Formula	Space group	Theory	Result	experiment
TaNbO5	Pmm2	PBE	cell parameter a 3.856 Å; unit cell dimension b 13.06 Å; c-axis length 3.952 Å; D_calc 5.903 g/cm^3; average nearest-neighbor distance ⟨d_NN⟩ 1.888 Å; minimum first-shell coordination distance d_min of Nb 1.792 Å	-
beta′-MgAg	-	r2SCAN	cell parameter a 3.300 Å; D_calc 6.108 g/cm^3; average nearest-neighbor distance ⟨d_NN⟩ 2.858 Å	a = 3.311 Å (diffraction), density 6.05 g/cm³ (beta', single crystal, 250 K)